Simulation summary

Task: estimate the PBE result for ThNi2 in I4/mmm.
Answer: average volume per atom 17.9 A^3/atom
Measurements on ThNi2 (P6/mmm) find a volume of 17.34 Å³/atom (diffraction).

Task: estimate the RPBE result for tetragonal YRuSi(001) in P4/nmm, No. 129.
Answer: dissociative adsorption barrier of gas-phase H$_{2}$ (RPBE) 0.23 eV, DFT-RPBE transition state energy for dissociative chemisorption of H$_{2}$ 0.23 eV and RPBE dissociative adsorption energy of H$_{2}$ (adjacent fragments) -0.25 eV

Q: What does r2SCAN give for orthorhombic YSnF$_{7}$ in Imm2, No. 44?
A: The ρ$_{calc}$ is 4.09 g cm⁻³, the signed distance to the hull of all other phases (positive above) is 99 meV/atom and the atomisation energy per atom is 4.92 eV/atom.

Q: What does PBE give for LuRh in Pm-3m?
A: The average volume per atom is 19.0 A^3/atom.
As measured, LuRh (Pm-3m) has a volume of 18.53 Å³/atom (diffraction).